CHGNet 0.3.0+D3(BJ) (machine-learned potential) predicts that ScHO₂ [Cmc2₁, #36] (at 6 GPa) has a lowest optical phonon at the zone centre (negative if imaginary) of 132.7 cm⁻¹.
GGA-PBE gives WMo3S4Te4 [Pm] (+3% biaxial strain in the (001) plane, other dimensions held) a hole mass (harmonic mean over directions) of 0.969 m_e.
GGA-PBE predicts that SnSi2Ge3 [C222] (+2% biaxial strain in the (001) plane, other dimensions held) has a theoretical band gap of 0.23 eV.
GGA-PBE predicts that α-MnTe [P63/mmc] (-3% biaxial strain in the (0001) plane) has a theoretical band gap of 0.00 eV. As measured, unstrained MnTe (P63/mmc) has a band gap of 1.3 eV (approximate).
GGA-PBE gives SrSnTi₂O₆ [P4/mmm, #123] (on the lattice of SrSnZr2O6) a theoretical smallest direct gap of 1.620 eV.
GGA-PBEsol predicts that Mn₃Ga [Pm3̄m, #221] has a density of 8.371 g/cm³, a mean distance to the nearest neighbour of 2.543 Å, a lattice constant a of 3.597 Å and a mean distance from the Mn site to its 12 nearest neighbours of 2.543 Å. When Mn3Ga (tetragonal, I4/mmm) is measured, the density is 7.184 g/cm³ (300 K, from X-ray cell).
PET-MAD-S 1.6 (machine-learned potential) gives 18H-SiC [P3m1] (-2% biaxial strain in the (11-20) plane) an energy relative to the unstrained cell of 13.36 meV/atom and a mean in-plane stress, positive in tension of -10.60 GPa.
GFN1-xTB (tight binding) gives Al₇Ga₂P₃As₆ [Cm, #8] (-1.5% uniaxial strain along [100]) a volume of 21.7 Å³ per atom.
MACE-MPA-0 (machine-learned potential) predicts that MgGe₂O₄ [Imma, #74] (remark: without LO-TO splitting) has a top optical phonon of 627 cm⁻¹.
r2SCAN+D3(BJ) gives ordered In₀.₅Al₀.₅N [P3m1, #156] (remark: without LO-TO splitting) a top optical phonon of 733 cm⁻¹.
DFT-LDA gives LiBiO₃ [R3̄, #148] a volume of 12.1 Å³ per atom.
GGA-PBE gives PdPt₃Ge₂Si₂ [Pm, #6] (+2.4% biaxial strain in the (001) plane, other dimensions held) a density of states within about 0.2 eV of the Fermi level of 0.273 states/eV per atom, an energy relative to the unstrained cell of 17.01 meV/atom and a mean in-plane stress, positive in tension of 6.768 GPa.
PET-OMAD-S+D3(BJ) (machine-learned potential) gives In2SeS [R3m] (+0.75% biaxial strain in the (0001) plane) an energy relative to the unstrained cell of 0.858 meV/atom and a mean in-plane stress, positive in tension of 0.721 GPa.
GGA-PBE predicts that ordered Zr₀.₅Hf₀.₅Si [Pmmm, #47] has a density of states within about 0.2 eV of the Fermi level of 0.462 states/eV per atom and a mean Fermi velocity of 4.021 10⁵ m/s.
LDA+U gives Sr₂Mn₂O₅ [Pbam, #55] (spins alternating (100) planes) a largest spin moment on one atom of 3.555 μB. Experiment gives Sr2Mn2O5 (Pbam) an ordered moment of 3.44 μB (for Mn, 20 K, neutron powder diffraction).
MACE-MPA-0 (machine-learned potential) predicts that CoFe₃B₄ [Pm, #6] has a volume of 7.8 Å³ per atom.
rVV10 predicts that ReNa₂Cl₆ [R3̄, #148] (remark: not the ground state) has a density of 3.389 g/cm³, a mean distance to the nearest neighbour of 2.474 Å, a lattice constant a of 6.694 Å, a lattice constant c of 16.85 Å and a mean distance from the Na site to its 3 nearest neighbours of 2.756 Å.
PET-OMat-S (machine-learned potential) predicts that Pd2Ag7Cu3Sn4 [Pm] (-3.6% uniaxial strain along [001], other dimensions held) has an energy relative to the unstrained cell of 8.444 meV/atom and a uniaxial stress, positive in tension of -4.507 GPa.
GGA-PBE predicts that Ga3AlP2As2 [Cm] (-1.5% uniaxial strain along [001]) has a lowest optical phonon at the zone centre (negative if imaginary) of 66.04 cm⁻¹.
r2SCAN+rVV10 gives ordered W₀.₅Mo₀.₅Te₂ [P6̄m2, #187] (remark: doubtful) a hole mass (harmonic mean over directions) of 0.532 m_e.
WC predicts that KHgSb [P63mc] has a volume of 38.7 Å³ per atom.
vdW-DF-cx predicts that ZnGeO₂ [Cm, #8] has a volume of 12.4 Å³ per atom.
GGA-PBEsol gives TiMoS₃ [P2₁/m, #11] (-1.5% biaxial strain in the (001) plane) a theoretical band gap of 0.00 eV.
DFT-LDA predicts that Cs₂AgScCl₆ [P4/mmm, #123] (+0.75% biaxial strain in the (001) plane) has an energy relative to the unstrained cell of 0.747 meV/atom and a mean in-plane stress, positive in tension of 0.621 GPa.